Crystal & Space group & System & Method & Volume per atom [Å³ per atom] & experiment \\
\hline
GaCsF₄ & P4/mmm & - & PBE0 & 16.6 & - \\
OsMgGe₂ & P4₂/mnm & - & r2SCAN meta-GGA & 17.8 & - \\
ZnCoRbP₂ & I4̄m2 & - & r2SCAN meta-GGA & 21.2 & - \\
ScCuSrSe₃ & P2₁/m & - & HSEsol & 22.8 & - \\
U3VSb5 & P63/mcm & - & DFT (PBE) & 24.4 & - \\
Fe₃Sr₂Ba₃O₁₂ & P1 & - & r2SCAN+U & 14.2 & - \\
VCrZnO₅ & C2/c & - & r2SCAN+U & 11.9 & - \\
SrCrO2 & P4/mmm & - & r2SCAN meta-GGA & 13.5 & - \\
YLu₃TeSe₅ & Cm & - & optB86b-vdW & 28.0 & - \\
TiLu₂O₅ & C2/m & - & r2SCAN meta-GGA & 12.3 & - \\
RuTiLiO₄ & Imm2 & - & r2SCAN meta-GGA & 10.2 & - \\
In₃YCl₆ & P2₁/c & - & r2SCAN+rVV10 & 29.1 & - \\
V₄LiO₅ & I4/m & - & r2SCAN meta-GGA & 9.3 & - \\
LuTl₂LiF₆ & P6₃mc & - & HSE06 hybrid DFT & 16.9 & - \\
TiRhAs & Pnma & - & DFT (PBE) & 15.2 & volume = 14.88 Å³/atom (diffraction) \\
NaFeO2 & I-42d & - & HSE06 hybrid DFT & 13.5 & NaFeO2 (Pna21): volume = 13.60 Å³/atom (diffraction) \\
tricalcium silicate & P4/mmm & no spin & r2SCAN meta-GGA & 11.4 & Ca3SiO5 (Cm): volume = 13.36 Å³/atom (diffraction) \\
calcium sulfate & P3₁21 & no spin & r2SCAN meta-GGA & 12.5 & CaSO4 (Cmcm): volume = 12.73 Å³/atom (diffraction) \\
CeCsS₂ & R3̄m & - & r2SCAN meta-GGA & 32.1 & - \\
MnWB & Pnma & - & DFT (PBE) & 10.7 & - \\
V3GaN & Cmcm & - & r2SCAN meta-GGA & 11.8 & - \\
Si₂As₂Te & Cmc2₁ & - & r2SCAN meta-GGA & 25.5 & - \\
PbFCl-type lanthanum fluorosulfide & - & - & DFT (PBE) & 19.3 & volume = 18.96 Å³/atom (diffraction) \\
Ta₂Li₄O₇ & P4mm & - & r2SCAN meta-GGA & 11.5 & - \\
TaAuRb₂Se₄ & Fddd & - & DFT (PBE) & 34.0 & - \\
trichloroisocyanuric acid & P6̄2m & - & r2SCAN+D4 & 18.6 & - \\
HgMgCs₂F₆ & Fm3̄m & - & r2SCAN meta-GGA & 16.6 & - \\
Sn₄BiAsTe₄ & R3̄m & - & r2SCAN+rVV10 & 30.7 & - \\
SnVTi & P3̄m1 & - & DFT (PBE) & 17.5 & - \\
V₂AuF₃ & I4/mmm & - & r2SCAN+U & 16.8 & - \\
ordered YBr₀.₅Cl₂.₅ & Cm & - & r2SCAN+rVV10 & 30.7 & - \\
GaKGeS₄ & C2 & - & r2SCAN+rVV10 & 28.4 & - \\